First-principles data

revPBE+D3(BJ) run on AgP2BiTe6, sheet (remark: without LO-TO splitting) finished: highest-frequency Γ mode without LO–TO splitting = 352 1/cm
HSE06 run on Bi4OSe4Te (space group No. 8) finished: calculated minimum direct band gap = 0.562 eV
PBE+D3 run on AlAsBN (space group No. 187), ε_biax = +1% in the (0001) plane finished: effective mass of electrons = 0.25 m₀
Stillinger-Weber (force field) run on wurtzite cadmium(II) selenide (space group No. 186) finished: cell volume per atom = 27.7 Å^3/atom [expt.: volume 28.05 Å³/atom (diffraction)]
PBE0 run on ordered Ge0.625Sn0.375 (space group No. 156), uniaxially strained by -3.6% along [0001] (remark: doubtful: the step to a band edge, which was taken from another method's bands, may not hold here) finished: calculated minimum direct band gap = 0.544 eV
LDA run on PbSnF4 (lead tetrafluorostannate) (space group No. 20), ε_biax = +1% in the (010) plane finished: calculated E_gap = 3.11 eV [expt.: unstrained PbSnF4 (fluorite, Fm-3m): band gap 3.5 eV (quenched to room temperature)]
r2SCAN run on AlB2-type lutetium diboride finished: cell volume per atom = 11.2 Å^3/atom [expt.: volume 11.26 Å³/atom (diffraction)]
LDA run on lonsdaleite (carbon) (space group No. 194), ε_biax = -1% in the (0001) plane finished: effective mass of electrons = 0.37 m₀ [expt.: unstrained C (diamond, Fd-3m): electron mass 0.386 m_e (single crystal, conductivity, time-resolved cyclotron resonance)]